First-principles data

1. InGaAsSb (11-20) surface (R3m), 4.4 Å thick film: PBE average nearest-neighbor distance 2.559 Å, slab thickness d between the centres of the outermost atoms 3.184 Å, shortest interatomic distance 2.439 Å
2. HfZr2N3 (0 0 1) surface (I4/mmm), 13.8 Å thick film: r²SCAN density of electronic states g(E) within roughly 0.2 eV on either side of the Fermi level 0.319 states/eV per atom
3. Hf2Se3Te (P3m1), substitutional As on the Se site (AsSe) (site 2 of 3), on 1 of 12 sublattice sites: PET-OMat-S (machine-learned potential) (remark: doubtful: it includes the strain energy of another functional's geometry) energy of substitution 2.0 eV
4. argutite (germanium dioxide), substitutional N on the O site (NO), on 1 of 16 sublattice sites: optB88-vdW (remark: doubtful: it includes the strain energy of another functional's geometry) energy of substitution 3.9 eV
5. Mg3Zn2O5 (0 0 1) surface (Immm), 22.5 Å thick film: PBEsol electron affinity χ 2.9 eV
6. Li3Ga2 (0001) surface (R-3m), 18.4 Å thick film: LDA (remark: doubtful: it includes the strain energy of another functional's geometry) surface energy 2.1 J/m2
7. Hg2ZnS2Se (P3m1): PET-OMat-S+D3(BJ) (machine-learned potential) bulk modulus 56 GPa
8. InGaAl3B3N8 (Pm): PET-OMAD-S (machine-learned potential) bulk modulus 224 GPa
9. MgZn4S4Se (11-20) surface (R3m), 5.9 Å thick film: PBE average nearest-neighbor distance 2.326 Å, slab thickness d between the centres of the outermost atoms 4.614 Å, shortest interatomic distance 2.263 Å
10. TaMo3S6Se2 (Imm2), neutral Se vacancy, 24-atom cell: r2SCAN+rVV10+SOC density of electronic states g(E) within roughly 0.4 eV on either side of the Fermi level 0.273 states/eV per atom
11. alpha-CTa2 (P-3m1), neutral Ta monovacancy (VTa), C-rich limit, 27-atom supercell: SevenNet-l3i5 (machine-learned potential) formation enthalpy 3.6 eV
12. ZnO (F-43m), (110) surface, 8.1 Å film: PBEsol+U (remark: doubtful: it includes the strain energy of another functional's geometry) surface energy 1.1 J/m2
13. HfTi2VO8 (P2/m), neutral Li interstitial, 24-atom cell: PBEsol maximum host-atom displacement 0.339 Å
14. aluminum arsenide (1 1 0) surface, 10.1 Å thick film: LAK calculated band-gap energy 1.4 eV; vs experiment: bulk AlAs (F-43m): band gap 2.16 eV
15. Rb6PAs (P-6m2), (11-20) surface, 6.1 Å film: PBE average nearest-neighbor distance 3.464 Å, slab thickness d between the centres of the outermost atoms 4.150 Å, shortest interatomic distance 3.345 Å
16. Ga3Al2AsSb4 (Imm2), (100) surface, 4.3 Å film: PBE valence band maximum below the vacuum level 4.9 eV
17. Hf2Zr2N3 (R3m): PBE lattice parameter along the a axis 3.220 Å, cell parameter along the c axis 31.95 Å
18. IrCo3Si4 (R3), substitutional Cu on the Ir site (CuIr), on 1 of 4 sublattice sites: PET-OMat-S (machine-learned potential) energy of substitution 1.5 eV
19. bismuth telluride, two-dimensional crystal: PBE electron affinity χ 4.5 eV
20. InPdAu3Sn3 (Pm), substitutional Sb on the Sn site (SbSn) (next to 3 Au, 2 Pd and 2 Sn), 8.33% Sb doping: PBEsol (remark: doubtful: the cells may differ in a second way, such as a distortion that only some of them made, so their differences needn't come from the stated change) density of electronic states g(E) within roughly 0.4 eV on either side of the Fermi level 0.365 states/eV per atom
21. Hf2TiS3Se3 (P3m1), substitutional Cl on the Se site (ClSe) (site 1 of 3), on 1 of 12 sublattice sites: PBE+D3(BJ) lattice parameter along the a axis 3.598 Å, cell parameter along the c axis 17.51 Å, average nearest-neighbor distance at the 3-coordinate dopant site 2.587 Å, relative change in volume per atom 0.065 %
22. tantalum disilicide (1 1 0) surface (I4/mmm), 9.3 Å thick film: PBE surface energy 2.1 J/m2
23. Al2SeS (P3m1): PBEsol+D3(BJ) calculated band-gap energy 1.2 eV
24. CsKTeCl6 (F-43m), neutral Cs monovacancy (VCs), 36-atom simulation cell: PBE (remark: doubtful) total spin magnetic moment of the cell 1 Bohr magnetons
25. gallium antimonide (1 0 0) surface (I-4m2), 13.6 Å thick film: r2SCAN+D3(BJ) (remark: doubtful: it includes the strain energy of another functional's geometry) surface energy 0.6 J/m2
26. H2MnO2 (C2/m), Cu substituting for Mn, 1 in 6: LDA+U calculated maximum gap around the Fermi energy 1.151 eV, calculated energy gap between occupied and unoccupied states 0.273 eV
27. SnPtSe4 (P2/c), two-dimensional crystal, 1-layer-thick film: PBE calculated smallest valence-to-conduction band gap at the same k-point 1.438 eV
28. Zr4Al2CN (P-3m1): SCAN density of electronic states g(E) within roughly 0.4 eV on either side of the Fermi level 0.351 states/eV per atom
29. PdZn (11-20) surface (R-3m), 5.7 Å thick film: LDA vacuum work function 4.9 eV
30. NiPtGeSi (1 0 0) surface (Pmn21), 7.1 Å thick film: PBE density of electronic states g(E) within roughly 0.2 eV on either side of the Fermi level 0.422 states/eV per atom
31. TaW (0 1 0) surface (Cmmm), 18.5 Å thick film: WC (remark: doubtful: it includes the strain energy of another functional's geometry) surface energy 3.0 J/m2
32. infinite-layer SrFeO2 (P4/mmm): r²SCAN density of electronic states g(E) within roughly 0.4 eV on either side of the Fermi level 0.261 states/eV per atom, near-E_F spin polarization -57.67 %, maximum local spin moment 3.324 Bohr magnetons; vs experiment: ordered moment 3.6 μB (for Fe, 10 K, neutron powder diffraction)